Calculated properties

We ran PBE+D4 on a (10-10)-oriented ZnO surface (5.7 Å thick) and found that its calculated bandgap is 1.30 eV. In the lab, bulk ZnO (P63mc) shows a band gap of 3.3 eV (298 K).

We ran HSE06 hybrid DFT on monoclinic ordered Sb2Se1.5S1.5 in C2/m (remark: doubtful: the step to a band edge, which was taken from another method's bands, may not hold here) and found that its calculated bandgap is 0.00 eV. As measured, Sb2Se1.5S1.5 (alloy, Pnma) has a band gap of 1.33 eV (nanostructure, optical absorption).

When a (100) film of TaWGe2Si2 (about 8 Å thick (on the ordered crystal's own axes), with Pt for the outermost Ge) is calculated with rev-vdW-DF2, the calculated bandgap is 0.00 eV.

When the (110) surface of Sn3Si in I-42d (11.2 Å film) is calculated with DFT (PBEsol), the calculated bandgap is 0.00 eV.